First-principles data

Task: estimate the HISS result for La2CuAgGe2 (P-6m2).
Answer: theoretical electronic band gap 0.00 eV

Task: estimate the hybrid DFT (HSE06) result for Co2SiGe2 (P-3m1) (on the lattice of Co2GaGe2).
Answer: theoretical electronic band gap 0.00 eV

In the lab, SrCuO2 (Cmcm) shows an optical gap of 1.42 eV (roughly, for light polarised along the Cu–O chains, at 300 K, by optical absorption and photoreflectance, on a single crystal).
Q: What does DFT-PBEsol give for infinite-layer SrCuO2 (under uniaxial strain of +2.25% in the [100] direction, other dimensions fixed)?
A: The theoretical electronic band gap is 0.00 eV.

When PtS2 (P-3m1) is measured, the band gap is 0.95 eV (layer-type structure).
Q: What does hybrid DFT (HSE06) give for platinum disulphide (PtS2) (Fd-3m)?
A: The theoretical electronic band gap is 2.12 eV.

Q: What does DFT-PBEsol give for CaTiF6 (Fm-3m)?
A: The theoretical electronic band gap is 4.89 eV.

Q: What does WC+SOC give for YPtAu2 (P4/mmm)?
A: The theoretical electronic band gap is 0.00 eV.

Experiment gives V (Im-3m) a band gap of 0 eV (a metal, no gap).
Task: estimate the WC result for bcc vanadium metal.
Answer: theoretical electronic band gap 0.00 eV

Task: estimate the DFT (r2SCAN) result for MgYCuP2 (Cm).
Answer: theoretical electronic band gap 0.40 eV

Q: What does hybrid DFT (HSE06) give for ThSiSe (I4/mmm) (sheared by +1.5% between the [110] and [001] axes)?
A: The theoretical electronic band gap is 0.00 eV.

Task: estimate the HISS result for In2Al2P3As (P3m1) (lattice fixed to that of Ga2Al2P3As).
Answer: theoretical electronic band gap 1.83 eV

Q: What does v2-sregTM give for VWS3Se (P3m1) (lattice fixed to that of TaWS3Se)?
A: The theoretical electronic band gap is 0.00 eV.

Q: What does HSE06@PBE give for K4CdAs2 (R-3m) (under an applied pressure of 2 GPa)?
A: The theoretical electronic band gap is 1.40 eV.

Task: estimate the LDA+U result for ordered Mg0.75Cd0.25Se (R-3m).
Answer: theoretical electronic band gap 0.87 eV

Task: estimate the mTASK result for RbAuSe2 (P4/mbm).
Answer: theoretical electronic band gap 1.67 eV

Task: estimate the vdW-DF-C09 result for K3CrMo2O6 (C2/m) (remark: not the ground state).
Answer: theoretical electronic band gap 0.00 eV

Task: estimate the r²SCAN+SOC result for MgCdHg3S5 (R3m).
Answer: theoretical electronic band gap 0.50 eV

Q: What does r²SCAN0 give for CsErS2 (R-3m)?
A: The theoretical electronic band gap is 3.87 eV.

Q: What does GW (G₀W₀@PBE) give for K2ZrBr5I (I4mm)?
A: The theoretical electronic band gap is 4.52 eV.

In experiments on InSn (phase not stated), the band gap is 0 eV (a metal, no gap).
Task: estimate the hybrid DFT (HSE06) result for InSn (P-6m2).
Answer: theoretical electronic band gap 0.00 eV

Q: What does DSH give for GaPSSe3 (P1)?
A: The theoretical electronic band gap is 3.04 eV.

Q: What does hybrid DFT (HSE06) give for BaCdCu2Zn (I-4m2)?
A: The theoretical electronic band gap is 0.00 eV.

Task: estimate the DFT (r2SCAN) result for Al4As3Sb (Pmm2) (at 6 GPa).
Answer: theoretical electronic band gap 0.99 eV

Task: estimate the HSEsol result for MgZr3Pt2AuAl2 (Amm2).
Answer: theoretical electronic band gap 0.00 eV

Q: What does hybrid DFT (HSE06) give for ordered MgS0.25Se0.75 (Cm)?
A: The theoretical electronic band gap is 3.69 eV.

Q: What does r²SCAN+rVV10 give for PtGeSe2Te2 (P-1) (remark: doubtful: it relaxed to a cell whose proportions differ from the given one's by over 8%)?
A: The theoretical electronic band gap is 0.00 eV.

Task: estimate the DFT-PBEsol result for Al3B2As5 (Imm2) ((100) in-plane biaxial strain of -1.5%).
Answer: theoretical electronic band gap 0.53 eV

Task: estimate the r²SCAN+D3(BJ) result for ordered Hf0.5Ti0.5S3 (Pm).
Answer: theoretical electronic band gap 0.86 eV

Task: estimate the hybrid DFT (HSE06) result for ordered Cd0.5Hg0.5S (R3m) (under an applied pressure of 6 GPa).
Answer: theoretical electronic band gap 1.16 eV

Task: estimate the DFT (LDA) result for In5AlAs3Bi3 (P3m1) (-1% uniaxial deformation along [11-20]).
Answer: theoretical electronic band gap 0.00 eV

Q: What does DFT (LDA) give for RbScTe2 (P63/mmc)?
A: The theoretical electronic band gap is 0.60 eV.

Q: What does revM06 give for low-pressure magnesium boronitride ((0001) in-plane biaxial strain of -3%)?
A: The theoretical electronic band gap is 4.71 eV.

Task: estimate the optB86b-vdW result for Mn3Mo (Immm) (-2.4% biaxial strain in the (001) plane).
Answer: theoretical electronic band gap 0.00 eV